Experiment gives Fe0.25Co0.25Ni0.25Pd0.25 (alloy, Fm-3m) a saturation moment per atom of 1.458 μB (50 K, isothermal magnetization curve). With DFT (r2SCAN), we obtain for orthorhombic FeCoPdNi (Pmmm, #47) a net magnetization of 1.50 μ_B/atom.
With DFT-PBE, we obtain for orthorhombic YCoB4 (Pbam, #55) a net magnetization of 0.00 μ_B/atom.
Calculations on rhombohedral LiYCo6O8 (R3, #146) with PBE+U yield a net magnetization of 0.00 μ_B/atom.
Calculations on tetragonal Mn3Co3Sn2 (P-4m2, #115) ((001) plane strained biaxially by -2.4%) with DFT-PBE yield a net magnetization of 1.51 μ_B/atom.
Calculations on hexagonal TaWCo6 (P-6m2, #187) with DFT-PBE yield a net magnetization of 0.23 μ_B/atom.
Calculations on Ba3LaMn2O8 (Amm2) with PBE+U yield a net magnetization of 0.50 μ_B/atom.
With PBE+U, we obtain for monoclinic Mg3MnFeO5 (Cm, #8) a net magnetization of 0.00 μ_B/atom.
With DFT-PBEsol, we obtain for orthorhombic TiV2NbO8 (Cmmm, #65) ((001) plane strained biaxially by -1%) a net magnetization of 0.25 μ_B/atom.
With PBE+U, we obtain for tetragonal Sn2VO4 (P4_2/mbc, #135) a net magnetization of 0.14 μ_B/atom.
Calculations on tetragonal RbCuAlN2 (P-4m2, #115) with DFT (LDA) yield a net magnetization of 0.16 μ_B/atom.
Calculations on triclinic Ca2Mn2Ni5F18 (P-1, #2) with PBE+U yield a net magnetization of 0.15 μ_B/atom.
Calculations on tetragonal IrMn (P4/mmm, #123) (+2.4% (001) biaxial strain, out-of-plane dimension fixed) with DFT-PBEsol yield a net magnetization of 0.00 μ_B/atom.